Calculated properties

Calculations on FeZrScGe₂ in C2/m with DFT-LDA (remark: doubtful: it includes the strain energy of another functional's geometry) yield an E_f of -0.79 eV/atom.
With mBEEF, we obtain for Ag₆RbCsTe₄ in C2/m (remark: doubtful: it includes the strain energy of another functional's geometry) an E_f of -0.54 eV/atom.
With rVV10, we obtain for NbW2S3Te3 in Cm an E_f of -0.52 eV/atom.
Calculations on BeCdSnSiP4 in I-4 with MS2 yield an E_f of -0.19 eV/atom.
With PET-OMat-S (machine-learned potential), we obtain for stannite-type InZn₂CuS₄ an E_f of -0.65 eV/atom.
With PET-OMat-S (machine-learned potential), we obtain for PbSnSi₈Ge₈C₂ in P1 an E_f of 0.24 eV/atom.
Calculations on La2OSe2 in Cmc21 with r2SCAN+rVV10 yield an E_f of -2.85 eV/atom.
With DFT-LDA, we obtain for Nb2Mo6C3N5 in P3m1 (remark: doubtful: it includes the strain energy of another functional's geometry) an E_f of -0.83 eV/atom.
With PET-MAD-S 1.6+D3(BJ) (machine-learned potential), we obtain for GaIn₃TeSe₂S in P2/m an E_f of -0.60 eV/atom.
With DFT-LDA, we obtain for GaSb in I4̄m2 (remark: doubtful: it includes the strain energy of another functional's geometry) an E_f of 0.03 eV/atom. As measured, GaSb (F-43m) has a formation enthalpy of -41.9 kJ/mol.
With r²SCAN, we obtain for W2Ir3RhAl2 in I4mm an E_f of -0.66 eV/atom.
With MS-B86bl, we obtain for Pt₃SnS₂Se₆ in Pm (remark: doubtful: it includes the strain energy of another functional's geometry) an E_f of -0.32 eV/atom.
Calculations on Ag₅SrSe₄ in Immm with r2SCAN-L (remark: doubtful: it includes the strain energy of another functional's geometry) yield an E_f of -0.48 eV/atom.
Calculations on GaZn₃Ca in I4mm with WC (remark: doubtful: it includes the strain energy of another functional's geometry) yield an E_f of -0.29 eV/atom.
With r2SCAN+SOC, we obtain for BiSnCuTe₃ in P2₁/m (remark: doubtful: it includes the strain energy of another functional's geometry) an E_f of -0.13 eV/atom.
Calculations on PtTa in Pmma with SevenNet-0 (machine-learned potential) yield an E_f of -0.65 eV/atom.
With r²SCAN, we obtain for VCaRbCl₆ in P312 an E_f of -2.11 eV/atom.
Calculations on Pd₅V in Cmmm with vdW-DF-cx (remark: doubtful: it includes the strain energy of another functional's geometry) yield an E_f of -0.22 eV/atom.
Calculations on Al₂AuAg₇Sb in Cm with PET-OMAD-S (machine-learned potential) yield an E_f of -0.07 eV/atom.
With HSE, we obtain for NbTiZr₂N₄ in P6̄m2 (remark: doubtful: it includes the strain energy of another functional's geometry) an E_f of -1.60 eV/atom.
With DFT-LDA, we obtain for Ga₂Ag₂SSe₃ in C2 an E_f of -0.44 eV/atom.
Calculations on Ba₂Ca₂Cd₂AsPBi₂ in Cm with PBEsol+D3(BJ) (remark: doubtful: it includes the strain energy of another functional's geometry) yield an E_f of -0.90 eV/atom.
Calculations on MgAg2GeS4 in Pmn21 with optB88-vdW (remark: doubtful: it includes the strain energy of another functional's geometry) yield an E_f of -0.67 eV/atom.
Calculations on Pb4S7O in R3 with GGA-PBEsol yield an E_f of -0.29 eV/atom.